{"formula": "Al2TeO6", "sg": "P-31m", "xc": "a calculation of effective masses (r2SCAN on HSE06's structure, without spin-orbit coupling)", "mean hole mass [mₑ]": 1.69, "density-of-states mass of the electrons [mₑ]": 0.36, "electron mass in the lightest direction [mₑ]": 0.33, "electron mass in the heaviest direction [mₑ]": 0.40, "electrons' distance to the next band at their edge [eV]": 5.00, "density-of-states mass of the holes [mₑ]": 3.28}
{"formula": "double perovskite Sr2AlTaO6", "sg": "Fm-3m", "xc": "r2SCAN+rVV10, averaged at 300 K", "mean hole mass [mₑ]": 1.78}
{"formula": "3R-tungsten(IV) sulfide", "sg": "R3m", "xc": "r2SCAN+D4, averaged at 300 K", "mean hole mass [mₑ]": 0.68, "experiment": "WS2 (single layer, P63/mmc): hole mass = 0.4 m_e (monolayer, film, 110 K, ARPES)"}
{"formula": "AgAuBr2", "sg": "C2/m", "xc": "r2SCAN, averaged at 300 K", "mean hole mass [mₑ]": 0.87}
{"formula": "V2O5", "sg": "C2/m", "xc": "r2SCAN+rVV10, averaged at 300 K", "mean hole mass [mₑ]": 4.54}
{"formula": "ordered InSe0.5S0.5", "sg": "C2/c", "xc": "r2SCAN+rVV10, averaged at 300 K", "mean hole mass [mₑ]": 0.41}
{"formula": "NiCr2Se2S2", "sg": "C2/m", "xc": "r2SCAN, averaged at 300 K", "mean hole mass [mₑ]": 0.72}
{"formula": "TlInCl2", "sg": "Pmmn", "xc": "r2SCAN+rVV10, averaged at 300 K", "mean hole mass [mₑ]": 0.47}
{"formula": "WO3 (tungstia)", "sg": "Cmcm", "xc": "r2SCAN+D4, averaged at 300 K", "mean hole mass [mₑ]": 1.74}
{"formula": "ottemannite Sn2S3", "sg": "Pnma", "xc": "a calculation of effective masses (r2SCAN on HSE06+D3's structure, without spin-orbit coupling)", "mean hole mass [mₑ]": 0.81, "density-of-states mass of the electrons [mₑ]": 2.50, "electron mass in the lightest direction [mₑ]": 0.37, "electron mass in the heaviest direction [mₑ]": 2.47, "electrons' distance to the next band at their edge [eV]": 0.04, "density-of-states mass of the holes [mₑ]": 1.36}
{"formula": "stibnite diantimony trisulfide", "xc": "r2SCAN+D4, averaged at 300 K", "mean hole mass [mₑ]": 1.13}
{"formula": "RhPS", "sg": "P2_13", "xc": "r2SCAN+rVV10, averaged at 300 K", "mean hole mass [mₑ]": 0.45}
{"formula": "MgGa2Ge2O8", "sg": "P-3", "xc": "r2SCAN, averaged at 300 K", "mean hole mass [mₑ]": 7.82}
{"formula": "Cr2SeS2", "sg": "C2/c", "xc": "r2SCAN, averaged at 300 K", "mean hole mass [mₑ]": 0.64}
{"formula": "Ga4P4Se3S13", "sg": "P1", "xc": "r2SCAN+rVV10, averaged at 300 K", "mean hole mass [mₑ]": 1.54}
{"formula": "Tl2CdSnTe4", "sg": "I-42m", "xc": "r2SCAN+rVV10, averaged at 300 K", "mean hole mass [mₑ]": 0.41}
{"formula": "HfSeI2", "sg": "Pnma", "xc": "r2SCAN+rVV10, averaged at 300 K", "mean hole mass [mₑ]": 0.967}
{"formula": "2H-SnS2", "sg": "P-3m1", "xc": "r2SCAN+rVV10, averaged at 300 K", "mean hole mass [mₑ]": 1.16}
{"formula": "InSbS3", "sg": "Pnma", "xc": "a calculation of effective masses (r2SCAN on HSE06+D3's structure, without spin-orbit coupling)", "mean hole mass [mₑ]": 1.19, "density-of-states mass of the electrons [mₑ]": 0.61, "electron mass in the lightest direction [mₑ]": 0.22, "electron mass in the heaviest direction [mₑ]": 1.67, "electrons' distance to the next band at their edge [eV]": 0.53, "density-of-states mass of the holes [mₑ]": 3.61}
{"formula": "Si12O23", "sg": "P1", "xc": "r2SCAN, averaged at 300 K", "mean hole mass [mₑ]": 9.73}
{"formula": "GeIBr", "sg": "Pmmn", "xc": "r2SCAN, averaged at 300 K", "mean hole mass [mₑ]": 0.41}
{"formula": "β-Si3N4", "sg": "P63/m", "xc": "r2SCAN, averaged at 300 K", "mean hole mass [mₑ]": 1.10}
{"formula": "Ba2OTe", "sg": "P4/nmm", "xc": "r2SCAN+rVV10, averaged at 300 K", "mean hole mass [mₑ]": 0.98}
{"formula": "anti-litharge copper monoiodide", "xc": "r2SCAN+rVV10, averaged at 300 K", "mean hole mass [mₑ]": 0.76, "experiment": "CuI (F-43m): hole mass = 1.4 m_e (from emission band temperature shift, exciton-electron collision emission)"}
{"formula": "TlPb2Nb3O10", "sg": "P3m1", "xc": "r2SCAN, averaged at 300 K", "mean hole mass [mₑ]": 41.03}
{"formula": "Mg2AsI", "sg": "R-3m", "xc": "r2SCAN+rVV10, averaged at 300 K", "mean hole mass [mₑ]": 0.675}
{"formula": "Rb3AuSn4", "sg": "Pmmn", "xc": "r2SCAN, averaged at 300 K", "mean hole mass [mₑ]": 0.482}
{"formula": "YPtI", "sg": "R-3m", "xc": "r2SCAN+rVV10, averaged at 300 K", "mean hole mass [mₑ]": 1.76}
{"formula": "LiFeS2", "sg": "I-42d", "xc": "r2SCAN+rVV10, averaged at 300 K", "mean hole mass [mₑ]": 1.31}
{"formula": "GaP (gallium monophosphide)", "xc": "r2SCAN, averaged at 300 K", "mean hole mass [mₑ]": 0.406, "experiment": "hole mass = 0.67 m_e (300 K)"}
{"formula": "Ba2Si (dibarium silicide)", "sg": "Pnma", "xc": "a calculation of effective masses (r2SCAN on HSE06's structure, without spin-orbit coupling)", "mean hole mass [mₑ]": 0.47, "density-of-states mass of the electrons [mₑ]": 0.33, "electron mass in the lightest direction [mₑ]": 0.23, "electron mass in the heaviest direction [mₑ]": 0.72, "electrons' distance to the next band at their edge [eV]": 0.69, "density-of-states mass of the holes [mₑ]": 0.68}
{"formula": "AuTeI", "sg": "P2_1/c", "xc": "r2SCAN+rVV10, averaged at 300 K", "mean hole mass [mₑ]": 0.82}